Calculated properties

MACE-MPA-0 (machine-learned potential) gives HfTiV2O8 (P2, No. 3) (under biaxial strain of +0.8% in the (001) plane) a volume per atom of 12 Å^3/atom. PET-OMat-S (machine-learned potential) gives TiWPtCu (P4mm, No. 99) a volume per atom of 15 Å^3/atom. GGA-PBE gives ZrMnSn2 (Pmm2) (no spin) a volume per atom of 20 Å^3/atom. LAK predicts that δ-TaN has a volume per atom of 11 Å^3/atom. Experiment gives TaN (P6/mmm) a volume of 11.31 Å³/atom (diffraction). GGA-PBE predicts that AlZr (P-6m2) has a volume per atom of 20 Å^3/atom. MACE-MPA-0 (machine-learned potential) gives Pt4AgCuIn2 (P4/mmm, No. 123) a volume per atom of 16 Å^3/atom. GGA-PBEsol predicts that D019 Ti3In (P63/mmc) has a volume per atom of 17 Å^3/atom. SevenNet-l3i5 (machine-learned potential) predicts that Pb3STe2 (P-3m1) has a volume per atom of 32 Å^3/atom. DFT-LDA predicts that CuPt-ordered Ga2AsSb (R3m, No. 160) (-1% axial strain in the [1-100] direction) has a volume per atom of 25 Å^3/atom. SevenNet-l3i5+D3(BJ) (machine-learned potential) gives ZnAl2SnO6 (P-3m1, No. 164) (under biaxial strain of +1% in the (0001) plane) a volume per atom of 11 Å^3/atom. PBE+D3 predicts that In2GaAlAs4 (P-4m2, No. 115) has a volume per atom of 26 Å^3/atom. GGA-PBEsol predicts that Sc2AlInN4 (Pmmm, No. 47) has a volume per atom of 11 Å^3/atom.